Within MS-B86bl, Sc₃AsSeS [Imm2] (-0.5% (001) biaxial strain) is found to have an average volume per atom of 19.7 Å^3/atom.
Bi₂ZnZr₆ [P6̄2m] was studied in SevenNet-0 (machine-learned potential), where its average volume per atom equals 23.1 Å^3/atom.
Within DFT (r2SCAN), Co₅Ca [P6/mmm] is found to have an average volume per atom of 14.0 Å^3/atom.
ordered Cd₀.₅Zn₀.₅GeO₂ [Imm2] was studied in rev-vdW-DF2, where its average volume per atom equals 14.3 Å^3/atom.
Within DFT (r2SCAN), VRu5 [Cmmm] is found to have an average volume per atom of 13.6 Å^3/atom.
Within DFT-PBEsol, C₁₄H₁₄I₆Sn [Cc] is found to have an average volume per atom of 16.6 Å^3/atom. When C14H14I6Sn (Cc) is measured, the volume is 16.88 Å³/atom (300 K, diffraction).
Mg₅CdTe₆ [P3m1] was studied in DFT-PBEsol, where its average volume per atom equals 33.5 Å^3/atom.
Within PET-OMat-S (machine-learned potential), AlZr₃C [Pm3̄m] is found to have an average volume per atom of 18.5 Å^3/atom.
Al₅Ni₂PtCo₂ [P4mm] was studied in DFT (r2SCAN), where its average volume per atom equals 12.1 Å^3/atom.
FeCaSrN₂ [C2/m] ([100] axis strained uniaxially by -2.25%) was studied in PET-OMat-S (machine-learned potential), where its average volume per atom equals 17.3 Å^3/atom.
FeB-type ZrGe (under 2 GPa pressure) was studied in MACE-MPA-0 (machine-learned potential), where its average volume per atom equals 18.6 Å^3/atom.
Al₃Co₂Nb₃ [P6̄2m] was studied in hybrid DFT (HSE06), where its average volume per atom equals 15.4 Å^3/atom.
ZnCoSr₂O₂Te₂ [P3m1] was studied in hybrid DFT (HSE06), where its average volume per atom equals 23.5 Å^3/atom.
CSe₂ [P4₂/mnm] was studied in MACE-MPA-0+D3(BJ) (machine-learned potential), where its average volume per atom equals 28.6 Å^3/atom.
Al₄AgCo₃ [P4/mmm] (under 6 GPa pressure) was studied in DFT (r2SCAN), where its average volume per atom equals 12.1 Å^3/atom.
Al₂Y₂Sc₃N₇ [R3m] was studied in PET-OMAD-S (machine-learned potential), where its average volume per atom equals 11.2 Å^3/atom.
MoNb₄Hf₄ [I4/mmm] ([100] axis strained uniaxially by -1.2%) was studied in PET-OMAD-S (machine-learned potential), where its average volume per atom equals 18.8 Å^3/atom.
TiCu₂Rb₂S₄ [P4₂/mcm] (+0.5% (001) biaxial strain) was studied in DFT-PBEsol, where its average volume per atom equals 22.4 Å^3/atom. Experimentally, unstrained TiCu2Rb2S4 (P42/mcm) has a volume of 22.95 Å³/atom (153 K, diffraction).
MgCa2ZnO4 [Pmm2] was studied in r²SCAN+D3(BJ), where its average volume per atom equals 13.9 Å^3/atom.
Within DFT (r2SCAN), Cr6InSi [Pm-3] (+2% biaxial strain in the (001) plane) is found to have an average volume per atom of 12.8 Å^3/atom.
Bi₂BaO₆ [C2/c] was studied in DFT-PBEsol (remark: doubtful: it relaxed to a cell whose proportions differ from the given one's by over 8%), where its average volume per atom equals 17.3 Å^3/atom.
Within rev-vdW-DF2, C3Se8 [P-1] (at 2 GPa) is found to have an average volume per atom of 21.0 Å^3/atom.
In₂Si [Fm3̄m] was studied in DFT (r2SCAN), where its average volume per atom equals 25.2 Å^3/atom.
Cr7Ga [I4/mmm] was studied in DFT-PBEsol (remark: doubtful), where its average volume per atom equals 11.7 Å^3/atom.
Within DFT-PBEsol, Al₃B₄N₇ [R3m] ([112̄0] axis strained uniaxially by -0.5%) is found to have an average volume per atom of 7.8 Å^3/atom.
Hf3ZrC2S2 [P-3m1] was studied in DFT-PBEsol, where its average volume per atom equals 14.6 Å^3/atom.
Tl2YBiS4 [Imma] was studied in PET-OMAD-S (machine-learned potential), where its average volume per atom equals 24.8 Å^3/atom.
Hf5TaAlC3 [P3m1] was studied in DFT (r2SCAN), where its average volume per atom equals 16.2 Å^3/atom.
Mn6FeCo5 [Immm] was studied in MEAM (force field), where its average volume per atom equals 11.5 Å^3/atom.
CaI₂ [Pnma] was studied in vdW-DF3-opt1, where its average volume per atom equals 39.3 Å^3/atom.
double perovskite ReCoSr₂O₆ was studied in DFT (r2SCAN) (remark: doubtful), where its average volume per atom equals 12.2 Å^3/atom. Experiment gives ReCoSr2O6 (I4/m) a volume of 12.30 Å³/atom (diffraction).
Cu₇Al [P6̄m2] was studied in DFT (r2SCAN), where its average volume per atom equals 11.8 Å^3/atom.